Computed values

DFT (r2SCAN) run on TiCu2P(110) surface (I41/amd, No. 141) finished: surface energy σ = 1.49 J/m^2
DFT (r2SCAN) run on Mn3FeAl4(103) surface (P4/mmm, No. 123) finished: electron work function = 4.46 eV
DFT (r2SCAN) run on AgMg2GaS4 (I-42m, No. 121) finished: calculated E_gap = 2.62 eV
r²SCAN+rVV10 run on K2TeS4 (C2/m, No. 12) finished: ρ = 3.00 g/cc, formation energy ΔE_cp relative to the most competing phases = 12 meV per atom, cohesive energy of the solid = 3.13 eV atom⁻¹
DFT (r2SCAN) run on MnIr2(131) surface (Cmcm, No. 63) finished: surface energy σ = 2.39 J/m^2
DFT (r2SCAN) run on Sb2AsSe2 (C2/m) finished: shear modulus μ = 16 GPa, E-modulus = 39 GPa
DFT (r2SCAN) run on Na2La(CO3)(PO4) (P21/m, No. 11) finished: calculated E_gap = 4.54 eV
DFT (r2SCAN) run on Nd3Ni2Al5 (P4/mbm, No. 127) finished: ρ = 5.67 g/cc, formation energy ΔE_cp relative to the most competing phases = 37 meV per atom, total DOS at the Fermi energy = 0.22 per eV per atom
r²SCAN+rVV10 run on Ho3ScO6 (R-3), (21-31) surface finished: surface energy σ = 1.63 J/m^2
r²SCAN+rVV10 run on beta-BiI (C2/m) finished: cell volume per atom = 40.5 Å^3/atom [measured: volume = 39.78 Å³/atom (diffraction)]
HSE06+D3 run on Ag2Ga2Te3S (C2) finished: calculated E_gap = 1.55 eV
r²SCAN+rVV10 run on Cu2GaBS4 (I-42m, No. 121) finished: ρ = 4.34 g/cc, formation energy ΔE_cp relative to the most competing phases = 40 meV per atom, cohesive energy of the solid = 4.29 eV atom⁻¹
r²SCAN+U run on Cs2VP4O13 (I4mm, No. 107) (remark: the magnetic order is undecided) finished: maximum local magnetic moment = 0.70 Bohr magnetons, net magnetization = 0.03 T, E(lowest non-FM order) − E(FM) = 0.0 meV per magnetic atom
hybrid DFT (HSE06) run on LiYRuH6 (F-43m, No. 216) finished: calculated smallest direct gap = 4.09 eV
DFT (r2SCAN) run on Pt2Si (I4/mmm) finished: shear modulus μ = 75.2 GPa, E-modulus = 203 GPa
AMSET (on r²SCAN's bands) run on K2MoS4 (Pnma, No. 62) finished: electron drift mobility in the PV cell = 6.8 cm²/Vs, μ_h in the photovoltaic cell = 3.9 cm²/Vs
DFT (r2SCAN) run on HgCr2Se3S (Imm2, No. 44) finished: magnetic moment per atom = 0.86 μB/atom
r²SCAN+rVV10 run on Ga4SnSb2Se (I-4) finished: formation energy from the elements = -0.21 eV atom⁻¹
r²SCAN+rVV10 run on cubic antiperovskite Ca3PN(110) surface (remark: may be polar) finished: surface energy σ = 1.89 J/m^2
DFT (r2SCAN) run on YCuPb (P63mc) finished: shear modulus μ = 51 GPa, E-modulus = 125 GPa
the RPA on formation and cohesion (on r²SCAN's orbitals) run on Mg3In5 (I4/mmm, No. 139) finished: RPA atomization energy per atom = 2.12 eV atom⁻¹
hybrid DFT (HSE06) run on NaBiO2 (C2/c, No. 15) finished: calculated E_gap = 1.97 eV
r²SCAN+rVV10 run on RaBiO2Cl(010) surface (Cmcm, No. 63) finished: surface energy σ = 0.44 J/m^2
r²SCAN+U run on VO(SeO3) (P21/c, No. 14) finished: calculated smallest direct gap = 1.77 eV
r²SCAN+rVV10 run on wurtzite ZnTe (P63mc) finished: formation energy from the elements = -0.53 eV atom⁻¹ [measured: ZnTe (zincblende, F-43m): formation enthalpy = -120.5 kJ/mol (298 K)]
DFT (r2SCAN) run on Fe3C (P6322), (20-21) surface finished: surface energy σ = 2.26 J/m^2
DFT (r2SCAN) run on La3Sb2S(10-12) surface (P-3m1, No. 164) finished: surface energy σ = 0.54 J/m^2
r²SCAN+rVV10 run on P2S3 (C2/m) finished: magnetic moment per atom = 0.00 μB/atom
DFT (r2SCAN) run on colquiriite-type LiCaCoF6 finished: bulk modulus B = 75 GPa
r²SCAN+rVV10 run on Rb2SiS3 (C2/m, No. 12) finished: ρ = 2.82 g/cc, formation energy ΔE_cp relative to the most competing phases = -40 meV per atom, cohesive energy of the solid = 3.94 eV atom⁻¹
DFT (r2SCAN) run on FePd5 (Cmmm, No. 65) finished: volumetric swelling on nitrogen uptake = 41.6 %, average binding energy of interstitial N = -1.23 eV, nitrogen atoms accommodated per host formula unit = 4, energy of the N-filled structure relative to competing phases = 498 meV per atom, absolute value of the volume change per inserted nitrogen atom = 9.09 Å³
r²SCAN+rVV10 run on GaSiO3(10-10) surface (P-31m, No. 162) finished: surface energy σ = 1.54 J/m^2